Simulation summary

formula	space group	system	theory	remark	result	measured
Ba2F2Fe2OS2	I4/mmm	-	DFT-r2SCAN	-	density of states within about 0.2 eV of the Fermi level 0.256 states/eV per atom; spin polarisation near the Fermi level -99.64 %; largest spin moment on one atom 3.463 μB	-
CuNi2Sn	I4/mmm	under biaxial strain of -1% in the (001) plane	DFT-HSE06	doubtful: it relaxed to a cell whose proportions differ from the given one's by over 8%	volume 12.9 Å³ per atom	unstrained CuNi2Sn (Fm-3m): volume = 13.05 Å³/atom (diffraction)
ordered Mg0.5Hg0.25Zn0.25Te	R3m	-	DFT-r2SCAN	-	formation energy -0.70 eV per atom	-
MgAgCl3	R-3	-	DFT-r2SCAN	-	formation energy -1.54 eV per atom	-
CuMg2Ti	I4/mmm	lattice fixed to that of Mg2ZrCu	DFT-PBEsol	-	calculated band gap 0.00 eV	-
Sn2PbGeSe2Te2	Pm	-	SCAN	-	calculated smallest direct gap 0.474 eV	-
InIr2Zr	P4/mmm	-	vdW-DF3-opt1	-	volume 17.0 Å³ per atom	-
SiTe2	Ibam	under biaxial strain of +0.75% in the (001) plane	DFT (LDA)	-	volume 31.4 Å³ per atom	-
Pb5S4Se	I4/mmm	-	PET-OMAD-S (machine-learned potential)	-	volume 26.3 Å³ per atom	-
CCoCuY2	P4/mmm	-	DFT-r2SCAN	-	resistivity from phonons at 300 K (in the basal plane) 22.12 μΩ cm; resistivity from phonons at 300 K (along c) 11.11 μΩ cm; electron-phonon coupling constant λ 0.251; electrons' mean free path at 300 K 10.83 nm	-
ZrTeHBr	R3m	on the lattice of ZrTeHI	BEEF-vdW	without LO-TO splitting	highest zone-center phonon frequency 892 cm⁻¹	-
Nb5Ta	Cmmm	-	DFT-PBEsol	-	lattice constant a 4.620 Å; lattice constant b 9.865 Å; lattice constant c 4.622 Å; density 10.18 g/cm³; mean distance to the nearest neighbour 2.828 Å	-